DFT results

## (11$\bar{2}$0) hexagonal MoNbN$_2$ surface (P$\bar{6}$m2), 5.8 Å film
GGA-PBE results
calculated band gap: 0.0 eV

## orthorhombic Zn$_3$Mg$_2$Te$_5$ (Imm2)
HSE06@PBE results
calculated band gap: 2.5 eV

## Sb4SeSTe4 (Pm)
HSE06 hybrid DFT results
calculated band gap: 0.3 eV

## L11 PtPd (R-3m), (11-20) surface, 5.6 Å film
r2SCAN meta-GGA results
calculated band gap: 0.0 eV

## Ag2AlGaO2Se2 (Pm)
PBE+D3(BJ) results
calculated band gap: 0.0 eV

## W2MoSi6, (100) film, about 12 Å thick ({112} on the underlying tetragonal axes), with As for the outermost Si
SCAN results
calculated band gap: 0.0 eV

## SnSiS$_2$Se$_2$, nanosheet
GGA-PBEsol results
remark: doubtful: the gap is so narrow that the bands may be crossed or inverted
calculated band gap: 0.0 eV

## monoclinic SiGe (Cm)
HSE06 hybrid DFT results
calculated band gap: 1.1 eV
measured: Si0.5Ge0.5 (alloy, amorphous): optical gap 1.45 eV (film, hydrogenated a-Si,Ge:H, about 50 at.% Ge, glow discharge, Tauc plot)

## Al2SeS (R3m), sheet, 1 layer
HSE06@PBE results
calculated band gap: 2.9 eV

## (0001) hexagonal BiLi$_3$ surface (P6$_3$/mmc), 16.9 Å film
HSE06 hybrid DFT results
calculated band gap: 1.1 eV
measured: bulk BiLi3 (Fm-3m): band gap 0.7 eV (thermal gap)

## (1 1 0) zircon-type VLaO$_4$ surface, 5.3 Å film
GGA-PBEsol results
calculated band gap: 3.3 eV
measured: bulk VLaO4 (monoclinic monazite, P21/c): band gap 3.5 eV (powder)

## Cd2AsBr (R3m), sheet, 3 layers
DFT-LDA results
calculated band gap: 0.0 eV

## monoclinic ReMoWS$_6$ (Cm), nanosheet, 2 layers
rev-vdW-DF2 results
calculated band gap: 0.0 eV

## orthorhombic TiGeO$_4$ (Cmmm)
HSEsol results
calculated band gap: 2.8 eV

## monoclinic Ca$_4$SrBaF$_{12}$ (C2/m)
HSE06 hybrid DFT results
calculated band gap: 8.9 eV

## (1 1 0) B1 BaS surface, 13.7 Å film
HSE06 hybrid DFT results
calculated band gap: 2.8 eV
measured: bulk BaS (Fm-3m): band gap 4.0 eV

## trigonal Mo$_2$ZrO$_8$ (P$\bar{3}$m1), nanosheet, 1 layer
DFT-LDA results
calculated band gap: 3.2 eV

## monoclinic ZrO$_2$
HSE06@PBE results
calculated band gap: 5.6 eV
measured: band gap 5.5 eV

## 1T-HfS$_2$ (P$\bar{3}$m1), nanosheet, 1 layer
DFT-LDA results
calculated band gap: 1.0 eV
measured: bulk HfS2 (P-3m1): band gap 1.7 eV

## (1 1 0) orthorhombic RuOsB$_4$ surface (Pmm2), 9.7 Å film
GGA-PBEsol results
calculated band gap: 0.0 eV

## cubic SnSe$_2$ (Fd$\bar{3}$m)
HSE06 hybrid DFT results
calculated band gap: 1.0 eV
measured: SnSe2 (P-3m1): optical gap 1.21 eV (300 K, piezoreflectance)

## (11$\bar{2}$0) rhombohedral Al$_2$O$_3$ surface (R$\bar{3}$), 4.8 Å film
HSE06@PBE results
calculated band gap: 5.2 eV
measured: bulk Al2O3 (phase not stated): band gap 8.8 eV

## t-HfO$_2$
HSE06 hybrid DFT results
calculated band gap: 6.3 eV
measured: HfO2 (phase not stated): band gap 5.8 eV

## BiAsAl2O6 (Pm)
PBE0@PBE results
calculated band gap: 5.3 eV